Calculated properties

| Crystal | Space group | measured | Method | Result |
|---|---|---|---|---|
| Ti2Al | P63/mmc, no. 194 | - | EAM (force field) | lowest q = 0 optical phonon frequency ν_opt (minus sign if imaginary) -67.05 cm-1 |
| pyrite-type plumbic oxide | Pa-3, no. 205 | PbO2 (P42/mnm): volume 13.88 Å³/atom (diffraction) | DFT-PBEsol | V/N 13.0 A^3/atom |